First-principles data

## CuGe₂Sn₃O₆ (space group No. 99)
DFT-LDA results
atomic volume: 15 Å^3/atom

## Hg₃S₂Te (space group No. 5), +2.4% biaxial strain parallel to (100)
PBE+D3(BJ) results
lattice parameter along the a axis: 7.510 Å
b-axis lattice constant: 4.317 Å
cell parameter along the c axis: 9.918 Å
density ρ: 8.198 g/cm^3
average nearest-neighbour interatomic distance: 2.460 Å
shortest bond length from Hg to its first coordination sphere: 2.384 Å

## MgO (space group No. 216)
DFT-LDA results
remark: without LO-TO splitting
highest optical phonon frequency at Γ: 522 cm-1
experimental value: MgO (rocksalt, Fm-3m): highest zone-centre phonon = 396.5 cm⁻¹ (single crystal, 295 K, infrared reflectance)

## AlCuPt (space group No. 216)
DFT (PBE) results
elastic tensor component C44: 6.65 GPa

## FePI (space group Pmn21), -2% uniaxial strain along [010]
MACE-MPA-0 (machine-learned potential) results
remark: doubtful: it relaxed to a cell whose proportions differ from the given one's by over 8%
E_strain: 1.835 meV atom⁻¹
longitudinal stress in uniaxial tension (+) or compression (−): -1.500 GPa

## HfZrO3Te, sheet, +1% uniaxial strain along a shortest lattice vector
MS2 results
remark: doubtful
ionization energy: 5.3 eV

## Ga₆Se₅S (space group No. 8)
PET-OMat-S+D3(BJ) (machine-learned potential) results
atomic volume: 24 Å^3/atom

## TiLa₂MgO₆ (space group No. 14), under uniaxial strain of +1.6% in the [100] direction, other dimensions fixed
CHGNet 0.3.0 (machine-learned potential) results
E_strain: 2.260 meV atom⁻¹
longitudinal stress in uniaxial tension (+) or compression (−): 3.505 GPa